First-principles data

When C₁₂H₄N₄S₃ in Pna2₁ is calculated with DFT (LDA), the calculated bandgap is 1.28 eV.

We ran vdW-DF-C09 on MgPb₂Sn₂Te₅ in R3m and found that its calculated bandgap is 0.36 eV.

We ran hybrid DFT (HSE06) on InSc₃N₄ in Imm2 (on the lattice of GaSc3N4) and found that its calculated bandgap is 2.64 eV.

We ran HSE12 on CsAuSe₂ in P4/mbm (at 1.5 GPa) and found that its calculated bandgap is 2.02 eV.

When VSiC₂ in P3m1 (-0.5% uniaxial strain along [11-20]) is calculated with HSE12s, the calculated bandgap is 0.00 eV.

We ran GW (G0W0@r²SCAN) on BiAs3Se6 in P21/m and found that its calculated bandgap is 0.94 eV.

When BaAu₂HfS₄ in I222 (on the lattice of BaAu2HfSe4) is calculated with B1WC, the calculated bandgap is 2.53 eV.

When C₂H₁₂Ga₂N₂ in P2₁/c is calculated with HSE12s, the calculated bandgap is 6.12 eV.

We ran PBEsol+D3 on ZnN₆ in P2₁/c and found that its calculated bandgap is 3.42 eV.

We ran DFT (PBEsol) on AgH₂PO₄ in Fdd2 (on the lattice of KH2PO4) and found that its calculated bandgap is 2.46 eV.

We ran rev-vdW-DF2 on Hf₂WS₂Se₄ in P3m1 (+1.2% uniaxial strain along [1-100]) and found that its calculated bandgap is 0.00 eV.

We ran hybrid DFT (HSE06) on RbAlBiH in P3m1 and found that its calculated bandgap is 1.22 eV.

We ran DFT (PBEsol) on Zn₃CdSn₄As₆Sb₂ in P1 and found that its calculated bandgap is 0.00 eV.

In the lab, In3Al2P5 (alloy, P63mc) shows a band gap of 2.23 eV (nanostructure, 300 K, photoluminescence). We ran hybrid DFT (HSE06) on In₃Al₂P₅ in C2/m (+2.4% biaxial strain in the (001) plane) and found that its calculated bandgap is 0.00 eV.

When MgHg₂Zn₃Te₆ in Pmm2 (at 4 GPa) is calculated with GLLB-SC, the calculated bandgap is 1.36 eV.

We ran GW (G0W0@r²SCAN) on C₆H₃Cl₂NO₂ in P2₁/m (at 6 GPa) and found that its calculated bandgap is 4.06 eV.

When C₁₂H₆N₂O₂S in P2₁/c (at 4 GPa) is calculated with rVV10, the calculated bandgap is 1.52 eV.

When Hf4Zr2InBi2 in Amm2 is calculated with HISS, the calculated bandgap is 0.00 eV.

We ran hybrid DFT (HSE06) on Hf6Zn4InPb in I4/mmm (+3% biaxial strain in the (001) plane) and found that its calculated bandgap is 0.00 eV.

We ran hybrid DFT (HSE06) on PdCr₂Te₄ in C2/m (on the lattice of PdTi2Te4) and found that its calculated bandgap is 0.00 eV.

When C₂₈H₂₄N₂O₄S₄ in P1̄ is calculated with optB88-vdW, the calculated bandgap is 1.14 eV.

In the lab, GeSe2 (amorphous) shows an optical gap of 2.18 eV (298 K, Tauc gap). When germanium diselenide (GeSe₂) in C2/c is calculated with hybrid DFT (HSE06), the calculated bandgap is 1.00 eV.

We ran r²SCAN+D3(BJ) on MAX-phase Ti₂GaN and found that its calculated bandgap is 0.00 eV.

Measurements on Cu2SiS3 (Cc) at ambient pressure find a band gap of 2.56 eV (powder). We ran DFT (PBEsol) on monoclinic Cu₂SiS₃ in Cc (at 5 GPa) and found that its calculated bandgap is 1.47 eV.

We ran HISS on FeCoRuGe in P3m1 (P3m1 order with 33% unlike pairs) and found that its calculated bandgap is 0.00 eV.

We ran DD-RSH-CAM on MgCdZnHgSe₄ in Pmm2 and found that its calculated bandgap is 1.73 eV.

Experimentally, SnO2 (P42/mnm) has a band gap of 3.6 eV (0 K). When rutile tin dioxide is calculated with HSE12s, the calculated bandgap is 3.35 eV.

When Lu3IrO6 in R-3 (on the lattice of Sc3IrO6) is calculated with B3PW91, the calculated bandgap is 4.45 eV.

When n-butane (C₄H₁₀) is calculated with HSE06+D3, the calculated bandgap is 8.49 eV.

We ran SCAN on GeBiTe₃ in P2₁/m and found that its calculated bandgap is 0.00 eV.

When Sc₂FeCo₃ in R3̄m (-0.8% biaxial strain in the (0001) plane) is calculated with DFT (PBEsol), the calculated bandgap is 0.00 eV.

We ran PBEsol0 on Cs₄ZnCdSb₂H₂ in Pm (+1% uniaxial strain along [001]) and found that its calculated bandgap is 2.50 eV.